{"formula": "rhombohedral Cd4SnSe2Te3", "sg": "R3m, no. 160", "xc": "DFT (PBEsol)", "volume [Å³ per atom]": 25.7}
{"formula": "monoclinic CoTlSi", "sg": "P2_1/m, no. 11", "xc": "hybrid DFT (HSE06)", "volume [Å³ per atom]": 16.4}
{"formula": "ZnO", "case": "biaxially strained by -2% in the (10-10) plane", "experiment": "unstrained ZnO (P63mc): volume = 11.80 Å³/atom (diffraction)", "xc": "DFT (r2SCAN)", "volume [Å³ per atom]": 11.6}
{"formula": "trigonal Ta2NbV2N5", "sg": "P3m1, no. 156", "xc": "AM05", "volume [Å³ per atom]": 9.8}
{"formula": "monoclinic Sn3SSeTe", "sg": "Cm, no. 8", "xc": "optB88-vdW", "volume [Å³ per atom]": 30.5}
{"formula": "trigonal BaSi2", "sg": "P-3m1, no. 164", "case": "-2.4% uniaxial strain parallel to [11-20]", "experiment": "unstrained BaSi2 (P-3m1): volume = 25.20 Å³/atom (diffraction)", "xc": "DFT (PBEsol)", "volume [Å³ per atom]": 24.2}
{"formula": "orthorhombic ordered W0.8Mo0.2C", "sg": "Amm2, no. 38", "xc": "vdW-DF2", "volume [Å³ per atom]": 11.1}
{"formula": "inverse Heusler Mn2FeGa", "sg": "F-43m, no. 216", "xc": "DFT (PBEsol)", "remark": "doubtful", "volume [Å³ per atom]": 11.4}